Computed values

| compound | space group | case | functional | remark | result | experiment |
|---|---|---|---|---|---|---|
| Sb₂TeS₂ | No. 166 | - | optB86b-vdW | - | formation energy -0.2 eV per atom | - |
| BaSr3O4 | Pm-3m | - | HSE06 | - | formation energy -2.7 eV per atom | - |
| Hf₆Rh₇Ga₁₆ | No. 225 | - | r2SCAN | - | density 10.51 g/cm³; energy above competing phases 46 meV/atom; cohesive energy 4.85 eV/atom; states at Fermi level 0.47 per eV per atom | - |
| Sc₆FeAs₂ | No. 189 | - | r2SCAN | - | largest atomic moment 2.25 μB; magnetisation 0.04 T; size of the spin polarisation at Fermi level 38 %; lead of parallel spins over the best other order 9 meV per magnetic atom | - |
| tetragonal BaCN₂ | - | - | r2SCAN | - | density 4.51 g/cm³; energy above competing phases -430 meV/atom; cohesive energy 5.75 eV/atom | BaCN2 (orthorhombic, Pn21a or Pnma): density = 3.11 g/cm³ (single crystal, X-ray density, X-ray diffraction) |
| CoSc₇Br₁₂ | No. 148 | - | r2SCAN | - | formation energy -1.7 eV per atom | - |
| Zn₂P₂S₆ | No. 12 | - | r2SCAN+rVV10 | no self-trapped carrier was found | hole self-trapping energy 0.00 eV | - |
| La₅PdSe₄ | No. 139 | - | r2SCAN | - | net magnetic moment 0.0 μB per atom | - |
| Ag₇Zn(P₂O₇)₄ | No. 5 | - | r2SCAN | - | formation energy -1.6 eV per atom | - |
| Mn₄Ni₁₅Ga | No. 123 | - | r2SCAN | - | formation energy -0.2 eV per atom | - |
| ordered PdSn₀.₀₆₂₅Si₀.₉₃₇₅ | No. 8 | dilute Sn impurity | r2SCAN | - | heat of solution of the dopant 0.52 eV; heat of solution of the dopant at saturation 0.52 eV; change of volume by one atom of the dopant 8.7 Å³; binding energy of the dopant with a vacancy 0.24 eV | - |
| Fe₃Al₂Si₃ | No. 2 | compare: elements | LDA | - | volume in LDA 11.65 Å³ per atom; formation energy in LDA -0.571 eV per atom | volume = 12.54 Å³/atom (293 K, diffraction) |
| Y₃Cu₂ | No. 65 | (010)-oriented surface | r2SCAN | - | work function 2.9 eV | - |
| Ti₂ON₂ | No. 1 | - | r2SCAN | - | bulk modulus 231 GPa | - |
| Tb2Zr2O7 | Fd-3m | - | r2SCAN | - | bulk modulus 181 GPa | - |
| Ge₃Te₄ | No. 166 | - | r2SCAN+D4 | - | formation energy 0.0 eV per atom | - |
| ordered Sn₀.₅Ge₀.₅Se | No. 26 | - | a fit to the RPA's screening (on r2SCAN's bands) | - | inverse range of the screening 1.21 Å⁻¹ | - |
| NpTi₂O₆ | No. 12 | - | PBEsol | - | energy to lift an f electron into the empty bands, in the Hubbard-I limit 6.5 eV | - |
| Sr₄Sn₂Se₉ | No. 55 | (010)-oriented surface | r2SCAN+rVV10 | - | surface energy 0.6 J/m² | - |
| NpRh3Zn2 | P-3m1 | - | r2SCAN | - | shear modulus 45 GPa; Young's modulus 123 GPa | - |
| MgIn₂N₂ | No. 166 | - | HSE06 | - | calculated band gap 1.1 eV | - |
| Y₁₅MoAu₁₆ | No. 225 | - | r2SCAN | - | calculated band gap 0.0 eV | - |
| Cd4ZnO5 | R3m | - | HSE06 | - | calculated least direct gap 1.08 eV; calculated band gap with spin-orbit coupling 1.07 eV | Cd0.8Zn0.2O (alloy, Fm-3m): optical gap = 2.52 eV (film, Optical gap) |
| Fe21Al2B6 | Fm-3m | - | r2SCAN | - | net magnetic moment 1.7 μB per atom | - |
| CaY₂Ge₄O₁₂ | No. 125 | - | HSE06 | - | volume 14 Å³ per atom | - |
| Al₂GeTe | No. 122 | - | HSEsol | - | net magnetic moment 0.0 μB per atom | - |
| Bi2(SeO3)2(SeO4) | C2/c | - | HSEsol | - | net magnetic moment 0.0 μB per atom | - |
| LuBi15Zr8O40 | P1 | - | r2SCANh | - | volume 13 Å³ per atom | - |
| Ca6Co3RhO12 | R-3 | (01-1) surface | r2SCAN+U | - | adsorption energy of CO on a metal or metalloid ion -0.37 eV | - |
| MnPd₅S | No. 123 | (001)-oriented surface | r2SCAN | - | surface energy 0.8 J/m² | - |
| Cd₂GeS₄ | No. 121 | - | HSE06 | - | calculated band gap 3.0 eV | - |
| ZnGeTeO₆ | No. 102 | - | r2SCAN | - | net magnetic moment 0.0 μB per atom | - |